Compound  Space group  Functional  Computed bandgap [eV]  expt.
ordered Cd0.2Zn0.8Se  #119  HSE06  2.06  Cd0.2Zn0.8Se (alloy, zincblende, F-43m): band gap = 2.37 eV (film, 300 K, spectroscopic ellipsometry)
Ca2O8Sn3  #12  an optimally tuned hybrid with spin-orbit coupling  5.30  -
HfNi16O48Si15  #1  r²SCAN+U  3.67  -
In31S32Te16W  #8  HSE06  1.28  -
beta-Ge3N4  P63/m  an optimally tuned hybrid with spin-orbit coupling  4.09  -
K3Se4V  #121  G0W0 with spin-orbit coupling  3.15  -
Ni5Pt6  #1  r2SCAN  0.00  -
SnSbSe2Cl  Pnma  HSE06  1.54  -
MnMo7S16  #38  HSE06  0.05  -
BiMg2O6P  #63  DD-r²SCANH with spin-orbit coupling  6.05  -
Al2CaS2Se2  #70  HSE06  4.08  -
Na2Pb3S4  #12  HSE06 with spin-orbit coupling  1.78  -
KO3Sb  #227  HSE06  3.22  -
I7SeTa3  #186  HSE06  1.25  -
CaN24Ta8Zn15  #1  r²SCANh  3.49  -
inverse perovskite InNTi3  -  HSE06  0.00  -
F4OW  #79  TASK  5.57  -
CN4Si2  #41  r²SCAN+rVV10  4.92  -
Hf4Ir3Mo  #139  r2SCAN  0.00  -
CdTiTeO6  P312  HSE06  3.88  -
chalcopyrite CdP2Sn  #122  evGW0  1.23  band gap = 1.14 eV
P16Pt16WY15  #42  r2SCAN  0.00  -
Ba3S5Ti  #140  HSE06  2.26  -
ZnAl2Se4  I-4  DD-r²SCANH with spin-orbit coupling  3.80  band gap = 3.68 eV (single crystal, 10 K, direct, from A exciton series limit, E||c, excitonic reflection spectra)